First-principles data

1. hexagonal Co13 Pt3 [P-6m2]: r2SCAN+rVV10 formation energy -0.05 eV/atom
2. orthorhombic B4 Mn1 V1 W1 [Imm2]: r2SCAN density 9.02 g/cm³, energy above competing phases 85 meV/atom, cohesive energy 6.31 eV/atom, states at Fermi level 0.32 per eV per atom
3. trigonal Cu1 Ni1 S2 [P3m1]: r2SCAN+rVV10 volume 15.2 Å³/atom
4. monoclinic Mo5 O8 Sr1 [P21/c]: HSE06 formation energy -1.99 eV/atom
5. orthorhombic Ge1 Hf1 Ti2 [Cmcm]: r2SCAN shear modulus 73 GPa, Young's modulus 185 GPa
6. orthorhombic La3 Os1 [Pnma]: r2SCAN resistivity at 300 K of a square wire 8 nm wide in r2SCAN 516.5 μΩ cm
7. (100) Heusler Co2MnSi surface: r2SCAN surface energy 2.63 J/m2
8. B3 AlSb: MPB, on r2SCAN with the gap of HSE06 least pitch of two waveguides at 1550 nm 1107 nm
9. rhombohedral Mg2 Mn3 O8 [R-3m]: r2SCAN+U bulk modulus 159 GPa
10. tetragonal Cd5 O1 S4 [I-4], temperature: 600, bands: hse06, carriers: electrons, doping: 19: strained cells' levels (r2SCAN, without spin-orbit coupling) electrons' deformation potential 3.3 eV
11. Rb2GeS3 [C2/m]: r2SCAN bulk modulus 18 GPa
12. Ag2ZnBr2Cl2 [C2]: r2SCAN+rVV10 volume 25.9 Å³/atom
13. Mg2ZnTe3 [Cc]: HSE06 calculated least direct gap 2.93 eV, calculated band gap with spin-orbit coupling 2.64 eV
14. Mg4Nb2O9 [P-3c1]: a learned potential, at 300 K with vibrations, on a structure that the potential relaxed and DFT didn't volume at 300 K with vibrations by a learned potential 10.78 Å³ per atom; vs expt.: volume 10.79 Å³/atom (diffraction)
15. MoNi8 [I4/mmm]: PBEsol shear modulus 100 GPa, Young's modulus 264 GPa
16. monoclinic Ba1 O6 W2 [C2/m]: r2SCAN+U (remark: without scattering by spins) lattice thermal conductivity along a at 300 K by the Boltzmann equation in r2SCAN+U 4.00 W/(m K), lattice thermal conductivity along b at 300 K by the Boltzmann equation in r2SCAN+U 4.37 W/(m K), lattice thermal conductivity along c at 300 K by the Boltzmann equation in r2SCAN+U 2.21 W/(m K), lattice thermal conductivity in its best direction at 300 K by the Boltzmann equation in r2SCAN+U 4.37 W/(m K), mean lattice thermal conductivity with one isotope of each element at 300 K by the Boltzmann equation in r2SCAN+U 3.55 W/(m K)